- GaScLi<sub>2</sub>S<sub>4</sub> [I-4, #82]: DFT (r2SCAN) atomic volume 21.5 Å³ per atom
- BeCu2GeSe4 [I-42m]: r²SCAN+rVV10 atomic volume 20.0 Å³ per atom
- BaMgSe2 [P63/mmc]: hybrid DFT (HSE06) atomic volume 27.4 Å³ per atom
- HfCu<sub>4</sub>Te<sub>4</sub> [I-42m, #121]: BEEF-vdW atomic volume 26.0 Å³ per atom
- Nb2W3Ta4 [P-3m1]: SevenNet-0 (machine-learned potential) atomic volume 17.4 Å³ per atom
- Ca<sub>2</sub>AsF [Pmmn, #59]: SevenNet-l3i5 (machine-learned potential) atomic volume 23.0 Å³ per atom
- Sn3Ge2Si3 [P3m1], at 1 GPa: HISS atomic volume 25.2 Å³ per atom
- Al<sub>2</sub>Rh<sub>3</sub>Fe [P4/mmm, #123], uniaxial strain ∥ [100]: -1.5%: hybrid DFT (HSE06) atomic volume 13.2 Å³ per atom
- LaYCu2O6 [R32]: r²SCAN+D3(BJ) atomic volume 11.0 Å³ per atom
- LiInSeS [I212121]: AM05 atomic volume 24.5 Å³ per atom
- SrO<sub>2</sub> [Cmcm, #63], (001) biaxial strain, ε = -1%: DFT (r2SCAN) atomic volume 17.1 Å³ per atom [expt.: unstrained SrO2 (I4/mmm): volume = 13.76 Å³/atom (diffraction)]
- MgAgCsTe<sub>2</sub> [I-4m2, #119]: PBEsol+D3(BJ)-ATM atomic volume 30.1 Å³ per atom
- F6 Li1 Ti1 Tl1 [P312]: DFT (PBEsol) atomic volume 15.8 Å³ per atom
- Na<sub>3</sub>SeO<sub>4</sub>F [P-43m, #215]: DFT (r2SCAN) atomic volume 13.8 Å³ per atom
- ordered K<sub>1.5</sub>Rb<sub>0.5</sub>AuSb [Pm, #6]: DFT (PBEsol) atomic volume 33.7 Å³ per atom
- W2VC3 [Cm]: DFT (PBEsol) atomic volume 9.9 Å³ per atom
- TiNb2Mo3 [Cmmm]: DFT (LDA) atomic volume 15.8 Å³ per atom
- Ca<sub>2</sub>BaP<sub>2</sub> [P-3m1, #164], uniaxial strain ∥ [11-20]: -1.5%: hybrid DFT (HSE06) atomic volume 30.7 Å³ per atom
- NiCoCa<sub>2</sub>N<sub>2</sub> [Pmmm, #47]: DFT (LDA) atomic volume 13.8 Å³ per atom
- TiBaAs<sub>2</sub>O<sub>8</sub> [C2/m, #12]: DFT (PBEsol) atomic volume 14.7 Å³ per atom
- AlAgPdHf [F-43m, #216]: PET-OMat-S (machine-learned potential) atomic volume 17.2 Å³ per atom
- Al<sub>2</sub>Ni<sub>3</sub>Mo [P4/mmm, #123]: DFT (PBEsol) atomic volume 12.0 Å³ per atom
- Pt<sub>4</sub>W [I4/m, #87]: DFT (PBEsol) atomic volume 15.0 Å³ per atom
- NiCuSb [P4/nmm, #129]: AM05 atomic volume 15.0 Å³ per atom
- ScIn2N3 [Imm2]: DFT (PBEsol) atomic volume 15.0 Å³ per atom
- HgNa<sub>2</sub>SiS<sub>4</sub> [I-42m, #121]: DFT (PBEsol) atomic volume 24.0 Å³ per atom
- ZrYTe [P4/nmm, #129]: DFT (r2SCAN) atomic volume 25.0 Å³ per atom
- ordered NbW<sub>0.5</sub>Mo<sub>1.5</sub> [Cmm2, #35]: PET-OMAD-S (machine-learned potential) atomic volume 16.1 Å³ per atom
- LuSc2InN4 [Pmmm]: DFT (PBEsol) atomic volume 12.0 Å³ per atom
- HfGeO<sub>4</sub> [Cmmm, #65], pressurized to 10 GPa: DFT (PBEsol) atomic volume 10.6 Å³ per atom [expt.: HfGeO4 (I41/a) at ambient pressure: volume = 10.34 Å³/atom (diffraction)]
- orthorhombic perovskite InBiO<sub>3</sub> [Pna2<sub>1</sub>, #33], (010) biaxial strain, ε = +1.5%: DFT (r2SCAN) atomic volume 14.4 Å³ per atom [expt.: unstrained InBiO3 (Pna21): volume = 13.99 Å³/atom (diffraction)]
- IrLiTe<sub>2</sub> [P6<sub>3</sub>/mmc, #194]: vdW-DF3-opt2 atomic volume 24.4 Å³ per atom